Simulation summary

When Sr3Pd2As2 (001) in Immm, #71 is calculated with r²SCAN, the E_vac − EF is 2.01 eV. We ran r²SCAN on LaRh in Cmcm, #63 and found that its formation enthalpy is -0.77 eV per atom. When it is measured, the formation enthalpy is -113 kJ/mol (298 K, high temperature calorimetry). We ran r²SCAN on Ac3Pd2As2 in R-3m, #166 and found that its net spin moment is 0.00 μB/atom. When Si:Ga (N_Ga = 10^19.5 cm⁻³, T_growth = 1200 °C) is calculated with VASP (PBEsol) (remark: in holes, at the solubility limit), the log₁₀ of the upper limit on doping in cm⁻³ is 20.35. We ran r2SCAN+rVV10 on LaY2O3Br3 in C2/m and found that its EST (hole) is 0.42 eV and its hole polaron level depth (ε_pol − E_VBM) is 1.61 eV. When GeI2 in R-3, #148 is calculated with r2SCAN+D4, the theoretical density is 4.86 g/cm^3 and the E_hull (compound itself excluded from the hull) is 42 meV per atom. We ran DD-r2SCANH with spin-orbit coupling on LiAuF6 in R-3 and found that its DD-r2SCANH minimum direct gap minus fundamental gap is 0.00 eV. When LiTiON in Pmmn is calculated with HSE06, the calculated bandgap energy is 2.22 eV. When MgMo2O7 in P21/c, #14 is calculated with r²SCAN, the mean atomic volume is 15.8 Å³ per atom. Experiment gives MgMo2O7 (P21/c) a volume of 15.68 Å³/atom (diffraction). When Pd2ZrAl in P63/mmc, #194 is calculated with r²SCAN, the mean atomic volume is 17.1 Å³ per atom. We ran HSE06 on Pb2Al2O5 in C2, #5 and found that its mean atomic volume is 16.7 Å³ per atom. We ran our DFT code (PBEsol) on Cu: the Cu(100) surface with 1 Cu, 1 O and 1 H added, structure 47287d and found that its total energy change from the initial state is -0.15 eV. When the (001) surface of TiNbPt8 in Amm2 is calculated with RPBE, the H adsorption energy (RPBE) is -0.25 eV, the RPBE adsorption energy of OH is 0.66 eV and the E_ads(H) − E_ads(OH) (RPBE) is -0.91 eV. When RbCdHfF7 in Cmcm, #63 is calculated with r²SCAN, the theoretical density is 5.28 g/cm^3, the E_hull (compound itself excluded from the hull) is -4 meV per atom and the energy of cohesion is 4.89 eV per atom. When CsBiCl6 in R-3, #148 is calculated with vdW-DF3-opt2, the calculated bandgap energy is 0.69 eV. We ran r2SCAN+rVV10 on MnF2 in P-3m1, #164 and found that its formation enthalpy is -2.80 eV per atom. In experiments on MnF2 (P42/mnm), the formation enthalpy is -189 kcal/mol, or -2.73 eV/atom (single crystal, 298 K). When K2PtAs2 in Cmcm is calculated with HSE06, the calculated bandgap energy is 0.97 eV. We ran r2SCAN+rVV10 on Na5IO6 in C2/m, #12 and found that its formation enthalpy is -1.51 eV per atom. When the (105) surface of SrNi2B2 in I4/mmm (no spin) is calculated with r²SCAN, the E_surf is 1.46 J m-2. When CuI, doped with 10^19.4 cm⁻³ Li and 10^18.4 cm⁻³ Ag, grown at 200 °C with anion share 1 and 10^−3 bar of hydrogen, annealed at 200 °C is calculated with VASP (PBEsol with hybrid band edges) (remark: hydrogen from H2 or its compound with the anion, whichever gives it the lower chemical potential), the log₁₀(p/cm⁻³) is 19.03, the log₁₀ of the charge carried by compensating defects in e per cm³ is 16.1, the decimal logarithm of the solubility in atoms per cubic centimetre is 21.17 and the dopant chemical potential relative to saturation is -0.166 eV. When Pb3ZnSi5O14 in P321, #150 is calculated with r²SCAN, the formation enthalpy is -2.42 eV per atom. We ran r²SCAN on Co3B in Pnma and found that its formation enthalpy is -0.11 eV per atom. When Cd4SiS6 in Cc, #9 is calculated with r2SCAN+rVV10, the calculated bandgap energy is 1.97 eV. When Cd4SiS6 (Cc) is measured, the band gap is 2.75 eV (monoclinic). We ran r²SCAN on NiCu3Zn in Cmmm, #65 and found that its net spin moment is 0.00 μB/atom. When LiZn2AlTe4 in Pnma is calculated with r2SCAN+rVV10, the mean atomic volume is 29.0 Å³ per atom. We ran r²SCAN on TiNi2P2 in P-3m1 and found that its theoretical density is 5.70 g/cm^3, its E_hull (compound itself excluded from the hull) is 18 meV per atom, its energy of cohesion is 5.02 eV per atom and its density of states at the Fermi level is 0.78 per eV per atom. When Ba in 10 nm of Ga17In19N36 is calculated with VASP (HSE06 on PBE+U geometries), the defect energy level relative to the valence band maximum is 1.099 eV, the electron capture barrier is 0.000116 eV, the log10(τ_SRH) is -9.80 s and the log10(IQE) at J = 10 A cm⁻² is -1.96 %. We ran rev-vdW-DF2 on 6R-PbI2 in R-3m, #166 and found that its theoretical density is 5.97 g/cm^3 and its E_hull (compound itself excluded from the hull) is -632 meV per atom. Experiment gives PbI2 (P-3m1) a density of 6.16 g/cm³ (specific gravity). When AcPdAlSi2 (110) in I4mm, #107 is calculated with r²SCAN, the E_vac − EF is 3.84 eV. When CoSi2 on Si, type B, 1/3 B in plane 1, doped to 3 × 10²⁰ cm⁻³ is calculated with our DFT code (PBE), the work of separation is 2.65 J m-2, the Fermi level depth in the slab's bands is 0.0018 eV and the log₁₀(p-type contact resistivity ρc) is -9.16 Ω cm². When LuBiCl6 in R-3 is calculated with r2SCAN+rVV10, the conduction-band density of states effective mass is 2.15 m_0, the smallest principal value of the conduction-band effective mass tensor is 0.72 m_0, the maximum directional electron effective mass is 1.19 m_0, the energy of the next band above the CBM at the same k-point, relative to the CBM is 0.24 eV, the hole density-of-states effective mass is 7.08 m_0 and the lowest hole effective mass in any crystal direction is 2.58 m_0. We ran r2SCAN+rVV10 on Cs3(HF2)2I in Amm2, #38 (no spin) and found that its theoretical density is 4.29 g/cm^3 and its energy of cohesion is 3.50 eV per atom.